Calculated properties

Ti₂ReFe in Fm3̄m / r2SCAN / ρ 9.90 g/cm^3 / cohesive energy per atom 5.70 eV per atom / N(EF) 0.528 per eV per atom
RbVS2 in C2/c / r²SCAN+rVV10 / G-modulus 10 GPa / tensile modulus 26 GPa
CsBH₄ in F4̄3m / r2SCAN / net magnetic moment μ 0.00 μB per atom
La₂Pa₄O₁₃ in C2/m / r2SCAN / ΔHf -3.83 eV per atom
FeF₃ in P6₃22 / a study of an altermagnet's splitting in HSE06 (with r²SCAN+U's k-mesh correction) (remark: from a coarse k-mesh) / mean altermagnetic spin-splitting energy calculated with the HSE06 hybrid functional 0.059 eV
FePS₃ in C2/m / r²SCAN+rVV10 / volume 19.4 Å^3/atom [expt.: volume 19.57 Å³/atom (diffraction)]
CeNiAl₄Ge₂ in R3̄m / r2SCAN / ρ 4.90 g/cm^3 / energy above the lowest-energy combination of other phases -24 meV per atom / cohesive energy per atom 4.39 eV per atom / N(EF) 0.45 per eV per atom
CeB₄ in P4/mbm / r2SCAN / volume 10.5 Å^3/atom [expt.: volume 10.62 Å³/atom (diffraction)]
La₂MnNi₃ in R3̄m / r2SCAN / maximum atomic magnetic moment μ_max 3.50 μ_B / magnetic polarization J 0.38 T / modulus of the electron spin polarization P(EF) 27 % / E(lowest non-FM order) − E(FM) 35 meV per magnetic atom
MgNiGeO₄ in Imma / r2SCAN / ΔHf -1.98 eV per atom
MnZnGe2As4 in P2221 / r2SCAN / ρ 5.10 g/cm^3 / energy above the lowest-energy combination of other phases 37 meV per atom / cohesive energy per atom 3.20 eV per atom
NiCl₃ in R3̄ / r²SCAN+rVV10 / ΔHf -0.73 eV per atom
RbMn3CrO8 in R-3m / r²SCAN+rVV10 / net magnetic moment μ 0.00 μB per atom
NaCaRh₄ in F4̄3m / r2SCAN / volume 17.1 Å^3/atom
MnGeO4 in Pnc2 / r2SCAN / ΔHf -1.88 eV per atom
HgWO₄ in C2/c / r²SCANh / net magnetic moment μ 0.00 μB per atom